Calculated properties

According to hybrid DFT (HSE06), cubic La2CoScO6 in Fm-3m, no. 225 has a computed minimum vertical gap between the valence and conduction bands of 4.65 eV and a bandgap calculated with spin–orbit coupling (SOC) of 4.17 eV.
At the hybrid DFT (HSE06) level, TlSb3S5 in P21/c shows a computed minimum vertical gap between the valence and conduction bands of 2.15 eV, a bandgap calculated with spin–orbit coupling (SOC) of 2.07 eV and a computed minimum direct band gap with spin-orbit coupling of 2.09 eV.
At the hybrid DFT (HSE06) level, Cs2PbTa6Cl18 in R-3 shows a computed minimum vertical gap between the valence and conduction bands of 2.01 eV, a bandgap calculated with spin–orbit coupling (SOC) of 1.72 eV and a computed minimum direct band gap with spin-orbit coupling of 1.83 eV.
At the hybrid DFT (HSE06) level, monoclinic Tl3La2USe6 in C2/m, no. 12 shows a computed minimum vertical gap between the valence and conduction bands of 1.61 eV.
At the r2SCAN+rVV10 level, CuAuAl2Te4 in Pmn21 shows a computed minimum vertical gap between the valence and conduction bands of 1.01 eV and a bandgap calculated with spin–orbit coupling (SOC) of 0.90 eV.
At the DFT (r2SCAN) level, trigonal PbZrV2O8 in P-3m1, no. 164 shows a computed minimum vertical gap between the valence and conduction bands of 3.45 eV and a bandgap calculated with spin–orbit coupling (SOC) of 3.41 eV.
According to hybrid DFT (HSE06), C9H8AgN5O3S2 in P21 has a computed minimum vertical gap between the valence and conduction bands of 3.96 eV and a bandgap calculated with spin–orbit coupling (SOC) of 3.90 eV.
At the hybrid DFT (HSE06) level, orthorhombic RbAlBr4 in Pnma, no. 62 shows a computed minimum vertical gap between the valence and conduction bands of 5.51 eV and a bandgap calculated with spin–orbit coupling (SOC) of 5.44 eV.
According to DFT (r2SCAN), trigonal NiGaIO6 in P-31c, no. 163 has a computed minimum vertical gap between the valence and conduction bands of 2.42 eV and a bandgap calculated with spin–orbit coupling (SOC) of 2.07 eV.
At the hybrid DFT (HSE06) level, monoclinic BaLa2(Te3O8)(TeO3)2 in C2/c, no. 15 shows a computed minimum vertical gap between the valence and conduction bands of 4.75 eV, a bandgap calculated with spin–orbit coupling (SOC) of 4.48 eV and a computed minimum direct band gap with spin-orbit coupling of 4.72 eV.
At the hybrid DFT (HSE06) level, monoclinic Fe4OF7 in Cm, no. 8 shows a computed minimum vertical gap between the valence and conduction bands of 3.05 eV.
At the hybrid DFT (HSE06) level, ScPO4·2H2O in P21/c shows a computed minimum vertical gap between the valence and conduction bands of 7.11 eV and a bandgap calculated with spin–orbit coupling (SOC) of 7.11 eV.
According to hybrid DFT (HSE06), orthorhombic AgInZrS4 in Imma, no. 74 has a computed minimum vertical gap between the valence and conduction bands of 1.46 eV and a bandgap calculated with spin–orbit coupling (SOC) of 1.45 eV.
Measurements on TiOF2 (cubic, Pm-3m) find a band gap of 2.97 eV (powder, UV-Vis diffuse reflectance). At the hybrid DFT (HSE06) level, TiOF2 in P4/mmm shows a computed minimum vertical gap between the valence and conduction bands of 3.84 eV and a bandgap calculated with spin–orbit coupling (SOC) of 3.83 eV.
According to hybrid DFT (HSE06), trigonal RbCrTeO6 in P312, no. 149 has a computed minimum vertical gap between the valence and conduction bands of 2.68 eV and a bandgap calculated with spin–orbit coupling (SOC) of 2.60 eV.
According to hybrid DFT (HSE06), monoclinic RhNbO4 in C2/m, no. 12 has a computed minimum vertical gap between the valence and conduction bands of 2.55 eV and a bandgap calculated with spin–orbit coupling (SOC) of 2.56 eV.
At the r2SCAN+U level, orthorhombic RbK2VF5 in Immm, no. 71 shows a computed minimum vertical gap between the valence and conduction bands of 1.98 eV.
At the r2SCAN+rVV10 level, monoclinic CsKCeS3 in C2/c, no. 15 shows a computed minimum vertical gap between the valence and conduction bands of 1.31 eV.
According to hybrid DFT (HSE06), trigonal BaCaCdCl6 in P-31c, no. 163 has a computed minimum vertical gap between the valence and conduction bands of 5.92 eV and a bandgap calculated with spin–orbit coupling (SOC) of 5.90 eV.
At the hybrid DFT (HSE06) level, YSeF in P4/nmm shows a computed minimum vertical gap between the valence and conduction bands of 1.86 eV, a bandgap calculated with spin–orbit coupling (SOC) of 1.70 eV and a computed minimum direct band gap with spin-orbit coupling of 1.70 eV.
According to hybrid DFT (HSE06), CuMgP4O12 in C2/c has a computed minimum vertical gap between the valence and conduction bands of 4.22 eV.
At the hybrid DFT (HSE06) level, monoclinic C6H12ClNO3 in P21, no. 4 shows a computed minimum vertical gap between the valence and conduction bands of 6.28 eV and a bandgap calculated with spin–orbit coupling (SOC) of 6.20 eV.
According to hybrid DFT (HSE06), trigonal RbKMnCl6 in P312, no. 149 has a computed minimum vertical gap between the valence and conduction bands of 2.41 eV.
At the hybrid DFT (HSE06) level, triclinic C9H14CdKN3O10 in P-1, no. 2 shows a computed minimum vertical gap between the valence and conduction bands of 6.32 eV and a bandgap calculated with spin–orbit coupling (SOC) of 6.29 eV.
When Na3CuSnSe4 (phase not stated) is measured, the band gap is 2.07 eV (single crystal). At the hybrid DFT (HSE06) level, monoclinic Na3CuSnSe4 in P21/c, no. 14 shows a computed minimum vertical gap between the valence and conduction bands of 1.77 eV, a bandgap calculated with spin–orbit coupling (SOC) of 1.73 eV and a computed minimum direct band gap with spin-orbit coupling of 1.73 eV.
According to hybrid DFT (HSE06), hexagonal W2MoTe2Se4 in P-6m2, no. 187 has a computed minimum vertical gap between the valence and conduction bands of 1.25 eV, a bandgap calculated with spin–orbit coupling (SOC) of 1.06 eV and a computed minimum direct band gap with spin-orbit coupling of 1.06 eV.
According to hybrid DFT (HSE06), triclinic Rb2(C6HO4Cl2)2(C6H2O4Cl2)·6H2O in P-1, no. 2 has a computed minimum vertical gap between the valence and conduction bands of 2.03 eV and a bandgap calculated with spin–orbit coupling (SOC) of 2.03 eV.
At the hybrid DFT (HSE06) level, orthorhombic Na3O(OH) in Ima2, no. 46 shows a computed minimum vertical gap between the valence and conduction bands of 2.80 eV and a bandgap calculated with spin–orbit coupling (SOC) of 2.75 eV.
At the hybrid DFT (HSE06) level, FeSb2F12 in P-1 shows a computed minimum vertical gap between the valence and conduction bands of 2.91 eV and a bandgap calculated with spin–orbit coupling (SOC) of 2.91 eV.
At the hybrid DFT (HSE06) level, monoclinic RbKPbO3 in C2/c, no. 15 shows a computed minimum vertical gap between the valence and conduction bands of 2.89 eV, a bandgap calculated with spin–orbit coupling (SOC) of 2.91 eV and a computed minimum direct band gap with spin-orbit coupling of 2.91 eV.
According to hybrid DFT (HSE06), double perovskite barium indium tantalate has a computed minimum vertical gap between the valence and conduction bands of 5.93 eV, a bandgap calculated with spin–orbit coupling (SOC) of 5.84 eV and a computed minimum direct band gap with spin-orbit coupling of 5.84 eV.
At the hybrid DFT (HSE06) level, cubic KBaCoH6 in F-43m, no. 216 shows a computed minimum vertical gap between the valence and conduction bands of 4.35 eV and a bandgap calculated with spin–orbit coupling (SOC) of 4.24 eV.